DFT-PBE predicts that InGaP2 [R3m, No. 160] (+2% biaxial strain in the (0001) plane) has a lattice parameter a of 4.134 Å, a unit-cell parameter c of 39.51 Å, a mass per unit volume of 4.201 g/cm3, a ⟨dNN⟩ of 2.462 Å, a shortest bond length from In to its first coordination sphere of 2.551 Å and a maximum distance from In to its first-shell neighbors of 2.580 Å.
DFT-PBE predicts that CsCl-type NiMn (at 1.5 GPa) has a mean atomic volume of 12 Å3/atom. Measurements on NiMn (Pm-3m) at ambient pressure find a volume of 13.23 Å³/atom (diffraction).
DFT-PBEsol gives RbCeOSe [Pmm2, No. 25] a N(E) within ~0.2 eV of EF of 1.496 states/eV per atom, an average Fermi velocity of 0.415 10⁵ m/s, a spin polarization ratio near the Fermi energy of 97.98 % and a maximum atom-resolved spin moment of 0.761 μ_B.
revPBE gives FeCo2NiB4 [Pm] (-1.5% biaxial strain in the (100) plane) a magnetic moment of 0.0 μ_B/atom.